DFT (r2SCAN) predicts that RbCuMnTe2 (space group I-4m2) (under uniaxial strain of -1.2% in the [001] direction) has a largest spin moment on one atom of 4.313 μB, an energy relative to the unstrained cell of 0.445 meV/atom and a uniaxial stress, positive in tension of -0.383 GPa. DFT (r2SCAN) gives GeCu2O4 (space group C2/c) a net magnetic moment of 0.00 μB/atom. DFT (r2SCAN) gives Si3Ge5O16 (space group P1) (P = 3 GPa) a theoretical band gap of 4.73 eV. hybrid DFT (HSE06) predicts that CaMg2CdTe3Se (space group Fmm2) has an energy relative to the Immm order of 20.84 meV/atom. hybrid DFT (HSE06) gives Ti2HgBr4 (space group C2/m) a theoretical band gap of 0.72 eV. EAM (force field) predicts that Ta7Mo (space group I4/mmm) (+1.5% biaxial strain in the (001) plane, other dimensions held) has an energy relative to the unstrained cell of 10.36 meV/atom and a mean in-plane stress, positive in tension of 6.101 GPa. DFT (PBEsol) gives RbI (space group R3m) a volume of 48.6 Å³/atom. As measured, RbI (Fm-3m) has a volume of 49.47 Å³/atom (diffraction). HISS predicts that TaMoRuCo4Rh (space group Amm2) (under uniaxial strain of +1.5% in the [100] direction) has a theoretical band gap of 0.00 eV. hybrid DFT (HSE06) predicts that CsRbVF2Br4 (space group I-4m2) has a theoretical band gap of 2.58 eV. DFT (PBEsol) gives Al3B4N7 (space group R3m) (under uniaxial strain of -1% in the [11-20] direction) a hole mass (harmonic mean over directions) of 1.005 m_e, an energy relative to the unstrained cell of 1.078 meV/atom and a uniaxial stress, positive in tension of -4.247 GPa. hybrid DFT (HSE06) gives YbAu3B2 (space group P6/mmm) (remark: 4f levels left out) a theoretical band gap of 0.00 eV. DFT-LDA gives NbMo3Se3Te5 (space group P3m1) a density of states within about 0.4 eV of the Fermi level of 0.304 states/eV per atom. HSE12 gives Hg2MgSTe2 (space group I-4m2) a theoretical smallest direct gap of 1.321 eV. DFT (r2SCAN) predicts that MoZrW2C4 (space group P2/m) has a volume of 10.9 Å³/atom. DFT (r2SCAN) gives Na2PbHfSe4 (space group P2/m) a volume of 25.4 Å³/atom. revTPSS gives HfSi3O8 (space group C2/m) a hole mass (harmonic mean over directions) of 1.487 m_e.